| crystal | space group | system | lab value | functional | result |
|---|---|---|---|---|---|
| YCoC | #131 | - | band gap 0 eV (a metal, no gap) | HSE12s | calculated energy gap 0.00 eV |
| Cd4Se3Te | - | isolated sheet | - | HSEsol | calculated direct band gap 0.421 eV |
| RuNi6Cu | #123 | - | - | r²SCAN+rVV10 | V/N 11.0 Å³/atom |
| Ti2GaC MAX phase | - | +2.4% uniaxial strain along [0001] | - | r²SCAN | calculated energy gap 0.00 eV |
| Ba3SrMg4 | P4/mmm | -1.5% uniaxial strain along [001] | - | r²SCAN | mean ε_trans 0.452 % |
| Nb3VS10 | Pm | - | - | AK13 | directional harmonic mean hole mass ⟨1/mh*⟩⁻¹ 0.562 m_e |
| GdSc2ZnN | #123 | at 5 GPa | - | PBEsol | V/N 17.4 Å³/atom |
| C18H18Br2N2O2 | #2 | at 2 GPa | C18H18Br2N2O2 (P-1) at ambient pressure: volume 10.70 Å³/atom (296 K, diffraction) | LDA | V/N 8.4 Å³/atom |
| Ba2TiSnO6 | #225 | -1.5% biaxial strain in the (001) plane | - | rigid-ion Morse (force field) | strain energy per atom 4.795 meV per atom; avg. in-plane stress (+ = tension) -3.934 GPa |
| Y3Ni3Zn2N2 | #166 | - | - | PBEsol | N(E) within ~0.4 eV of EF 0.493 states/eV per atom |
| MoAg2Co | #63 | on the lattice of MoIr2Co | - | PBEsol | N(E) within ~0.2 eV of EF 1.095 states/eV per atom |
| VGa | Cmcm | - | - | PBEsol | N(E) within ~0.2 eV of EF 0.592 states/eV per atom; mean Fermi velocity ⟨vF⟩ 2.884 10⁵ m/s |